Crystal & Symmetry & Case & Functional & Remark & Result & measured \\
\hline
anatase (titanium dioxide) & - & -2% isotropic strain within the (100) plane & PET-MAD-S 1.6 (machine-learned potential) & - & lattice thermal conductivity (κ$_{xx}$ + κ$_{yy}$ + κ$_{zz}$)/3 at 300 K 8.660 W/m·K; basal-plane (⊥ c) lattice thermal conductivity at T = 300 K 10.50 W/m·K; κ$_{L}$,c(300 K) 4.975 W/m·K; direction-averaged lattice contribution to the thermal conductivity at 300 K with every element isotopically pure 8.684 W/m·K & TiO2 (I41/amd): thermal conductivity 13.9 W/(m K) (film, 345 nm, in the basal plane, 295 K, beam-offset time-domain thermoreflectance), thermal conductivity 4.3 W/(m K) (film, 345 nm, along c, 295 K, time-domain thermoreflectance); TiO2 (anatase, I41/amd): thermal conductivity 5.7 W/(m K) (300 nm polycrystalline sputtered film, through-thickness, electrical conductivity below 3 S/m, pulsed light heating thermoreflectance) \\
Cd4S3O & P-43m & - & PET-OMat-S (machine-learned potential) & - & lattice thermal conductivity (κ$_{xx}$ + κ$_{yy}$ + κ$_{zz}$)/3 at 300 K 6.754 W/m·K; direction-averaged lattice contribution to the thermal conductivity at 300 K with every element isotopically pure 6.936 W/m·K & - \\
TiGeO$_{4}$ & I$\bar{4}$m2 & superlattice, 1/1 stacking & r²SCAN & doubtful: two programs disagree under PBEsol & lattice thermal conductivity (κ$_{xx}$ + κ$_{yy}$ + κ$_{zz}$)/3 at 300 K 22.83 W/m·K; κ$_{L}$,c(300 K) 17.78 W/m·K; direction-averaged lattice contribution to the thermal conductivity at 300 K with every element isotopically pure 23.25 W/m·K & - \\
ordered HgSe$_{0.75}$Te$_{0.25}$ & Pmm2 & - & PBEsol & doubtful: two programs disagree under PBEsol & lattice thermal conductivity (κ$_{xx}$ + κ$_{yy}$ + κ$_{zz}$)/3 at 300 K 0.784 W/m·K; direction-averaged lattice contribution to the thermal conductivity at 300 K with every element isotopically pure 0.785 W/m·K & - \\
HfZrSi2O8 & I-4 & - & PET-OMat-S (machine-learned potential) & - & lattice thermal conductivity (κ$_{xx}$ + κ$_{yy}$ + κ$_{zz}$)/3 at 300 K 10.94 W/m·K; basal-plane (⊥ c) lattice thermal conductivity at T = 300 K 12.99 W/m·K; κ$_{L}$,c(300 K) 6.834 W/m·K; direction-averaged lattice contribution to the thermal conductivity at 300 K with every element isotopically pure 11.04 W/m·K & - \\
lithium peroxide & P$\bar{6}$2m & - & PET-OMAD-S (machine-learned potential) & - & lattice thermal conductivity (κ$_{xx}$ + κ$_{yy}$ + κ$_{zz}$)/3 at 300 K 6.360 W/m·K; basal-plane (⊥ c) lattice thermal conductivity at T = 300 K 5.234 W/m·K; κ$_{L}$,c(300 K) 8.613 W/m·K; direction-averaged lattice contribution to the thermal conductivity at 300 K with every element isotopically pure 6.382 W/m·K & - \\
KSbS$_{2}$ & C2/c & - & PET-MAD-S 1.6+D3(BJ) (machine-learned potential) & - & lattice thermal conductivity (κ$_{xx}$ + κ$_{yy}$ + κ$_{zz}$)/3 at 300 K 1.567 W/m·K; direction-averaged lattice contribution to the thermal conductivity at 300 K with every element isotopically pure 1.571 W/m·K & thermal conductivity 1.58 W/(m K) (300 K) \\
ordered Hf$_{0.25}$Zr$_{0.75}$O$_{2}$ & I$\bar{4}$2m & - & PET-MAD-S 1.6+D3(BJ) (machine-learned potential) & - & lattice thermal conductivity (κ$_{xx}$ + κ$_{yy}$ + κ$_{zz}$)/3 at 300 K 3.653 W/m·K; basal-plane (⊥ c) lattice thermal conductivity at T = 300 K 4.226 W/m·K; κ$_{L}$,c(300 K) 2.505 W/m·K; direction-averaged lattice contribution to the thermal conductivity at 300 K with every element isotopically pure 3.659 W/m·K & - \\